How well do first-principles methods describe WSb2O6 (P-1)?

### Volume
| source | value | notes |
|---|---|---|
| measured | 14.04 Å³/atom | 295 K, diffraction |
| DFT-r2SCAN | 14.26 Å³/atom | calculated |
| r2SCANh | 14.19 Å³/atom | calculated |